Simulation summary

compound, symmetry, system, method, remark, result, observed
BiSBr, P3m1, -, r2SCAN+D3(BJ), -, min. optical phonon freq. at Γ (imag. as negative) 72.99 cm^-1, -
tetragonal Mg2TiCu, I4/mmm, -, PBEsol, -, enthalpy of formation 0.0 eV/atom, -
cubic LiNbFeSn, F-43m, -, MACE-MPA-0 (machine-learned potential), -, volume per atom 14 Å³ per atom, -
β-trigermanium tetranitride, -, external pressure of 15 GPa, HSE06, -, calculated direct band gap 4.555 eV, -
cubic CsNa2Bi, Fm-3m, -, HSE06, -, volume per atom 35 Å³ per atom, -
Ti3TaNb2W3Al3, Imm2, +2% biaxial strain in the (001) plane, r²SCAN, -, volume per atom 17 Å³ per atom, -
orthorhombic silicon(IV) oxide (SiO2), C2221, -, PBEsol, without LO-TO splitting, highest Γ-point phonon frequency 1234 cm^-1, SiO2 (P42/mnm): highest zone-centre phonon 966.2 cm⁻¹ (Raman)
Au2AgIn, P4/mmm, -, PET-MAD-S 1.6 (machine-learned potential), -, volume per atom 19 Å³ per atom, -
tetragonal W8Hg, I4/mmm, uniaxial strain ∥ [001]: +1.2%, r²SCAN, -, volume per atom 16 Å³ per atom, -
rhombohedral Ge9Si5, R3m, -, PET-OMAD-S (machine-learned potential), -, elastic tensor component C44 38.87 GPa; VRH Poisson's ratio 0.247; Vickers hardness (empirical model) 6.619 GPa; longitudinal sound velocity v_l (polycrystalline) 5.479 km s⁻¹; polycrystalline shear wave velocity 3.174 km s⁻¹; elastic-constant Debye temperature T_D 376.3 K, -
tetragonal ordered BaZr0.5Ti0.5N2, I-4, -, PET-OMAD-S (machine-learned potential), -, min. optical phonon freq. at Γ (imag. as negative) 91.53 cm^-1, -
orthorhombic ordered Mg0.75Cd0.25O, Cmmm, -, PBEsol, -, volume per atom 10 Å³ per atom, -
W4S5Se3, P3m1, at 0.5 GPa, HISS+SOC, -, calculated direct band gap 0.712 eV, -
NiZnAs, F-43m, -, r2SCAN+rVV10, -, D(E) averaged from about 0.2 eV below to about 0.2 eV above E_F 0.429 states/eV per atom; mean Fermi speed 6.844 10⁵ m/s; orientationally averaged unscreened plasma frequency 6.366 eV; orientation-averaged ρλ product 9.222 10⁻¹⁶ Ω m², -
Z phase (NbCrN), -, uniaxial strain ∥ [001]: -2%, HSE06, -, calculated band gap E_g 0.0 eV, -
AgGaSn, Fmmm, on the lattice of CuGaSn, r²SCAN, -, D(E) averaged from about 0.2 eV below to about 0.2 eV above E_F 0.353 states/eV per atom; orientationally averaged unscreened plasma frequency 8.108 eV; orientation-averaged ρλ product 8.902 10⁻¹⁶ Ω m², -